Mg2PdAl (P63/mmc) was studied in DFT (LDA), where its density of states within about 0.4 eV of the Fermi level equals 0.318 states/eV per atom.
Sc8FeRuCo2 (#89) (SL with (m, n) = (1, 1)) was studied in PET-OMat-S (machine-learned potential), where its bulk modulus equals 84 GPa.
Nb2NiPtGe2 (#26) (SL with (m, n) = (1, 1)) was studied in DFT (r2SCAN), where its formation energy equals -0.57 eV per atom.
Na2SrSeS (#156) (SL with (m, n) = (1, 1)) was studied in hybrid DFT (HSE06), where its computed band gap equals 3.55 eV.
TaN (P-62m) was studied in DFT-PBEsol, where its volume equals 11.2 Å³ per atom. When it is measured, the volume is 11.34 Å³/atom (diffraction).
ordered Ba0.5Ca0.5Ag2 (#47) (SL with (m, n) = (1, 1)) was studied in PBEsol+D3(BJ) (remark: doubtful: it relaxed to a cell whose proportions differ from the given one's by over 8%), where its density of states within about 0.4 eV of the Fermi level equals 0.411 states/eV per atom.
CeSnO4 (#129) (SL with (m, n) = (2, 2)) was studied in r2SCAN+D3(BJ)-ATM, where its mean electron effective mass equals 0.34 electron masses.
Cr2Co2SiGe (P-6m2) (1 + 1 superlattice) was studied in LAK (remark: doubtful: it includes the strain energy of another functional's geometry), where its formation energy equals 0.08 eV per atom.
TaNi2Al (#225) was studied in DFT (r2SCAN), where its bulk modulus equals 210 GPa.
Mg5Cd5Y2 (Pmma) (2 + 2 superlattice) was studied in DFT (r2SCAN), where its density of states within about 0.4 eV of the Fermi level equals 0.476 states/eV per atom.
YScC3N6 (Cm) (1 + 1 superlattice) was studied in DFT-PBEsol, where its mean electron effective mass equals 0.88 electron masses.
Within MACE-MPA-0 (machine-learned potential), Ba2SrMgSe2S2 (#10) (SL with (m, n) = (2, 2)) is found to have a volume of 29.8 Å³ per atom.